{"compound": "rock-salt PbSe", "space_group": "Fm-3m", "method": "DFT-PBEsol", "Poisson's ratio (Hill average)": 0.263, "longitudinal speed of sound in a polycrystal [km/s]": 3.361, "transverse speed of sound in a polycrystal [km/s]": 1.907, "elastic Debye temperature [K]": 206.8, "expt.": "Poisson's ratio = 0.29 (300 K, from measured sound speeds, ultrasonic pulse-echo), longitudinal speed of sound = 3200 m/s, or 3.2 km/s (300 K, ultrasonic pulse-echo), transverse speed of sound = 1760 m/s (NaCl type), Debye temperature = 153 K (rock salt, ceramic, calorimetric, low-temperature heat capacity)"}
{"compound": "Na2ZnGe", "space_group": "Cmcm", "system": "+3.6% shear strain between [010] and [100]", "method": "DFT-r2SCAN", "remark": "doubtful", "density of states within about 0.2 eV of the Fermi level [states/eV per atom]": 0.063}
{"compound": "NaPb5", "space_group": "P-421m", "system": "at the lattice parameters of NaSn5", "method": "DFT-r2SCAN", "mean distance to the nearest neighbour [Å]": 3.222, "mean distance from the Pb site to its first shell of neighbours [Å]": 3.328}
{"compound": "Ga4Mn2O9", "space_group": "Pbam", "method": "PBE+U", "volume [Å³/atom]": 13.5}
{"compound": "In3Ga2Sb5", "space_group": "Cm", "system": "-1.2% uniaxial strain along [100]", "method": "DFT-r2SCAN", "volume [Å³/atom]": 32.4}
{"compound": "cubic perovskite NbO3Sr", "system": "+1% biaxial strain in (001), no Poisson relaxation", "method": "DFT (LDA)", "density of states within about 0.2 eV of the Fermi level [states/eV per atom]": 0.255}
{"compound": "cubic ZrO2", "space_group": "Fm-3m", "method": "WC", "calculated band gap [eV]": 3.25, "expt.": "band gap = 5.8 eV (cubic fluorite, indirect)"}
{"compound": "AsIn", "system": "uniaxially strained by +0.75% along [111]", "method": "DFT-PBEsol", "volume [Å³/atom]": 28.4, "expt.": "unstrained AsIn (F-43m): volume = 27.79 Å³/atom (diffraction)"}
{"compound": "LiSe6Ti3", "space_group": "P-3m1", "system": "under biaxial strain of +1.2% in the (0001) plane", "method": "PBE+D3(BJ)", "lattice constant a [Å]": 3.556, "lattice constant c [Å]": 18.00, "density [g/cm³]": 5.260, "mean distance to the nearest neighbour [Å]": 2.564, "shortest distance from Ti to its first shell of neighbours [Å]": 2.540, "longest distance from Ti to its first shell of neighbours [Å]": 2.597}
{"compound": "BePb2S2Se", "space_group": "P3m1", "method": "DFT-r2SCAN", "density [g/cm³]": 5.774, "mean distance to the nearest neighbour [Å]": 2.488, "lattice constant a [Å]": 3.775, "lattice constant c [Å]": 13.20, "mean distance from the Pb site to its 4 nearest neighbours [Å]": 2.946}
{"compound": "S5SeW3", "space_group": "Cm", "system": "under biaxial strain of +1% in the (001) plane", "method": "PBE+D3(BJ)", "longest distance from S to its first shell of neighbours [Å]": 2.418, "strain normal to the (001) plane [%]": -0.516}
{"compound": "NaSrIn3P4", "space_group": "P-43m", "method": "DFT-PBE", "remark": "doubtful: the gap is so narrow that the bands may be inverted", "electron effective mass [m_e]": 0.04}